First-principles data

ordered CdTe0.5Se0.5 (P-4m2), biaxially strained by -1.2% in the (110) plane / r2SCAN meta-GGA / lattice constant a 4.505 Å / lattice constant c 6.248 Å / density 5.650 g/cm³ / mean distance to the nearest neighbour 2.711 Å / shortest distance from Se to its first shell of neighbours 2.678 Å / longest distance from Se to its first shell of neighbours 2.678 Å
NbZrHf2N4 (P2/m) / DFT (PBE) / lattice constant a 5.530 Å / lattice constant b 3.192 Å / lattice constant c 5.566 Å / density 10.70 g/cm³ / mean distance to the nearest neighbour 2.245 Å / β of the conventional cell 109.4 °
WSnO5 (Cm), at 2.5 GPa / r2SCAN meta-GGA / lattice constant a 12.46 Å / lattice constant b 7.127 Å / lattice constant c 7.106 Å / density 7.239 g/cm³ / mean distance to the nearest neighbour 1.907 Å / shortest distance from W to its first shell of neighbours 1.798 Å
ordered Ga1.5Al0.5O3 (Cm), ε_[001] = -2%, uniaxial / DFT (PBEsol) / lattice constant a 12.28 Å / lattice constant b 3.005 Å / lattice constant c 5.659 Å / density 5.428 g/cm³ / mean distance to the nearest neighbour 1.853 Å / shortest distance from Ga to its first shell of neighbours 1.823 Å
ordered SrZr0.5Ti0.5O3 (I4/m) / DFT (PBEsol) / lattice constant a 5.605 Å / lattice constant c 8.071 Å / density 5.374 g/cm³ / mean distance to the nearest neighbour 2.094 Å
CaMnPb2 (I-4m2), +2% biaxial strain in the (001) plane / DFT (PBE) / lattice constant a 4.643 Å / density 7.749 g/cm³ / mean distance to the nearest neighbour 3.087 Å / shortest distance from Pb to its first shell of neighbours 2.862 Å / longest distance from Pb to its first shell of neighbours 3.534 Å / strain normal to the (001) plane -2.918 %
VHfS4, sheet, uniaxial strain of +1.6% in the sheet plane, transverse to the shortest primitive vector / DFT (PBEsol) / lattice constant a 3.384 Å / lattice constant b 5.984 Å / mean distance to the nearest neighbour 2.404 Å / height between the outermost atoms 2.940 Å / shortest distance from S to its first shell of neighbours 2.378 Å / longest distance from S to its first shell of neighbours 2.516 Å
cesium scandium double molybdate (CsScMo2O8) (P-3m1), ε_[1-100] = -1%, uniaxial / DFT (PBE) / lattice constant a 5.842 Å / lattice constant c 8.426 Å / density 3.296 g/cm³ / mean distance to the nearest neighbour 1.930 Å / shortest distance from Sc to its first shell of neighbours 2.096 Å / longest distance from Sc to its first shell of neighbours 2.104 Å
Co8Zn5B4 (Cmmm) / DFT (PBE) / lattice constant a 8.058 Å / lattice constant b 15.87 Å / lattice constant c 2.696 Å
WGeSi (Cmmm) / DFT (PBE) / lattice constant a 4.654 Å / lattice constant b 8.075 Å / lattice constant c 4.649 Å / density 10.82 g/cm³ / mean distance to the nearest neighbour 2.651 Å / shortest distance from Si to its first shell of neighbours 2.604 Å
GaIn2Sb3 (I-4m2), biaxially strained by +1% in the (001) plane / DFT (PBE) / lattice constant a 4.642 Å / lattice constant c 19.29 Å / density 5.311 g/cm³ / mean distance to the nearest neighbour 2.804 Å / shortest distance from In to its first shell of neighbours 2.860 Å / longest distance from In to its first shell of neighbours 2.865 Å
low-temperature orthorhombic NiLa2O4 / PBE+U / lattice constant a 5.508 Å / lattice constant b 12.44 Å / lattice constant c 5.679 Å; vs measured: a = 5.462, b = 12.561, c = 5.497 Å (diffraction, on the paper's own axes)
B2S2Te (I41md), at 1.5 GPa / DFT (PBE) / lattice constant a 6.208 Å / lattice constant c 8.670 Å / density 4.240 g/cm³ / mean distance to the nearest neighbour 1.998 Å / shortest distance from Te to its first shell of neighbours 2.252 Å / longest distance from Te to its first shell of neighbours 2.252 Å
B20 cobalt monosilicide (P213) / DFT (PBEsol) / lattice constant a 4.386 Å / density 6.849 g/cm³ / mean distance to the nearest neighbour 2.298 Å; vs measured: a = 4.438 Å (B20 (FeSi type)), density = 6.6 g/cm³ (cubic)
cubic gadolinium sesquioxide / DFT (PBE) / lattice constant a 10.85 Å / density 7.533 g/cm³ / mean distance to the nearest neighbour 2.305 Å; vs measured: a = 10.813 Å, density = 7.61 g/cm³
Mg3PbS4 (R3m), at 3 GPa / DFT (PBE) / lattice constant a 4.003 Å / lattice constant c 42.12 Å / density 3.481 g/cm³ / mean distance to the nearest neighbour 2.469 Å / shortest distance from Pb to its first shell of neighbours 2.741 Å / longest distance from Pb to its first shell of neighbours 2.988 Å
cinnabar HgTe (P3121), at 1 GPa / DFT (PBEsol) / lattice constant a 4.461 Å / lattice constant c 10.11 Å / density 9.382 g/cm³ / mean distance to the nearest neighbour 2.740 Å / shortest distance from Hg to its first shell of neighbours 2.740 Å / longest distance from Hg to its first shell of neighbours 3.056 Å; vs measured: HgTe (F-43m) at ambient pressure: density = 8.17 g/cm³
KLiMn3O7 (Fmmm) / PBE+U / lattice constant a 5.723 Å / lattice constant b 11.39 Å / lattice constant c 16.09 Å
Co3RhFe4 (P4/mmm), biaxially strained by -3.6% in the (001) plane / DFT (PBEsol) / lattice constant a 3.869 Å / lattice constant c 6.057 Å / density 9.212 g/cm³ / mean distance to the nearest neighbour 2.436 Å / shortest distance from Co to its first shell of neighbours 2.415 Å / longest distance from Co to its first shell of neighbours 2.500 Å
NaTaS3 (Amm2) / DFT (PBEsol) / lattice constant a 4.598 Å / lattice constant b 6.894 Å / lattice constant c 6.949 Å / density 4.525 g/cm³ / mean distance to the nearest neighbour 2.425 Å
AlNiPtCo (Pmmm) / DFT (PBEsol) / lattice constant a 3.619 Å / lattice constant b 3.656 Å / lattice constant c 3.692 Å / density 11.55 g/cm³ / mean distance to the nearest neighbour 2.572 Å
Na2Fe5Bi (Cmcm) / DFT (PBE) / lattice constant a 4.217 Å / lattice constant b 15.68 Å / lattice constant c 8.570 Å
Cd2Hg2STe3 (Pm), +1.2% biaxial strain in the (100) plane / DFT (PBEsol) / lattice constant a 6.208 Å / lattice constant b 4.549 Å / lattice constant c 9.128 Å / density 6.705 g/cm³ / mean distance to the nearest neighbour 2.685 Å / shortest distance from Hg to its first shell of neighbours 2.573 Å
SnCdO2 (P4mm) / PBE+D3(BJ) / lattice constant a 3.968 Å / lattice constant c 4.326 Å / density 6.415 g/cm³ / mean distance to the nearest neighbour 2.221 Å
GST-124 (GeSb2Te4) (R-3m), biaxially strained by +1% in the (0001) plane / DFT (PBEsol) / lattice constant a 4.289 Å / lattice constant c 38.36 Å / density 6.739 g/cm³ / mean distance to the nearest neighbour 2.991 Å / shortest distance from Te to its first shell of neighbours 2.943 Å / longest distance from Te to its first shell of neighbours 3.247 Å; vs measured: unstrained GeSb2Te4 (21-layer polytype, R-3m): a = 4.252, c = 41.13 Å (powder, X-ray diffraction); unstrained GeSb2Te4 (stable, layered, R-3m): density = 6.467 g/cm³ (calculated from lattice parameters)
ZrSi3C2Ge2 (R3m), at 16 GPa / DFT (PBEsol) / lattice constant a 2.957 Å / lattice constant c 42.29 Å / density 5.361 g/cm³ / mean distance to the nearest neighbour 2.063 Å / shortest distance from Si to its first shell of neighbours 1.797 Å / longest distance from Si to its first shell of neighbours 2.575 Å
InNiCoSm2 (Pbam) / DFT (PBE) / lattice constant a 7.340 Å / lattice constant b 14.91 Å / lattice constant c 3.868 Å
NiPtGeSi (Pm), biaxially strained by -1% in the (010) plane / DFT (PBE) / lattice constant a 5.419 Å / lattice constant b 3.598 Å / lattice constant c 5.938 Å / density 10.17 g/cm³ / mean distance to the nearest neighbour 2.378 Å / shortest distance from Pt to its first shell of neighbours 2.432 Å
B3AlN2P2 (P3m1) / r2SCAN meta-GGA / lattice constant a 3.033 Å / lattice constant c 10.19 Å / density 3.053 g/cm³ / mean distance to the nearest neighbour 1.738 Å
ReSnSe4 (P3m1), at 4 GPa / rev-vdW-DF2 / lattice constant a 3.633 Å / lattice constant c 11.36 Å / density 7.935 g/cm³ / mean distance to the nearest neighbour 2.609 Å / mean distance from the Re site to its 6 nearest neighbours 2.543 Å
Pt2TiSe6 (P-3m1) / PBE+D3(BJ) / lattice constant a 3.688 Å / lattice constant c 15.65 Å / density 8.209 g/cm³ / mean distance to the nearest neighbour 2.533 Å
cubic potassium hexabromoselenate(IV) / DFT (PBE) / lattice constant a 10.67 Å / density 3.478 g/cm³ / mean distance to the nearest neighbour 2.861 Å; vs measured: a = 10.38 Å (K2PtCl6 type (J1_1))